formula & symmetry & system & method & remark & result & experiment \\
\hline
Sn2Ge3 & Cm & Sb substituting for Ge (site 5 of 6), 16.7% Sb & DFT-PBEsol & - & lattice constant a 14.38 Å; b 4.363 Å; c 10.63 Å; doped-site bond distance d$_{avg}$, averaged over the 4 nearest neighbours 2.858 Å; volume change per atom 6.166 % & - \\
tetragonal scheelite BiVO4 & I41/a & (001) surface, 11.6 Å film & DFT (LDA) & doubtful: it includes the strain energy of another functional's geometry & specific surface energy 0.58 J/m2 & - \\
La$_{3}$GaBr$_{3}$ & Pm-3m & - & DFT-PBEsol & - & atomic volume 31.5 Å^3/atom & volume 32.03 Å³/atom (diffraction) \\
MgBC & P-6m2 & (11-20) face, t$_{film}$ = 7.1 Å & DFT-PBEsol & - & specific surface energy 1.76 J/m2 & - \\
In$_{3}$Se$_{2}$S & Cm & two-dimensional crystal, 1 layer thick & PBE+D4 & doubtful: it includes the strain energy of another functional's geometry & formation energy -0.45 eV atom⁻¹ & - \\
WP2 & Cmc21 & (010) surface, 11.1 Å film & DFT-PBEsol & - & density of states within about 0.2 eV of the Fermi energy 0.380 states/eV per atom & - \\
PdSe$_{2}$ & Pa-3 & (001) face, t$_{film}$ = 6.3 Å & DFT-PBE & - & WF 5.11 eV & PdSe2 (puckered pentagonal layered, Pbca): work function 4.88 eV (film, 20 layers, Kelvin probe force microscopy) \\
Co8GeSi7 & R3 & Pt substituting for Co (site 4 of 4), 1 in 16 & MACE-MPA-0+D3(BJ) (machine-learned potential) & - & energy of substitution 0.71 eV & - \\
Ge3C & P-6m2 & - & DFT-PBEsol & - & atomic volume 17.4 Å^3/atom & - \\
hexagonal VB$_{2}$ & - & (11-20) face, t$_{film}$ = 7.5 Å & DFT (LDA) & - & WF 5.64 eV & VB2 (P6/mmm): work function 3.88 eV \\
PbCdSeTe & R3m & neutral Pb vacancy, under +3% of biaxial strain in the (0001) plane (on the ordered crystal's own axes), 28-atom cell, from the pure elements & PET-OMat-S (machine-learned potential) & - & formation energy 1.56 eV & - \\
Sn$_{3}$GeTe$_{3}$SSe$_{4}$ & - & two-dimensional crystal & DFT-PBEsol & doubtful: the cell and its end members may not have kept one structure & E$_{mix}$ (reference: Sn$_{3}$GeS$_{4}$Se$_{4}$ and Sn$_{3}$GeTe$_{4}$Se$_{4}$ sheets of the same type) 3.157 meV per atom & - \\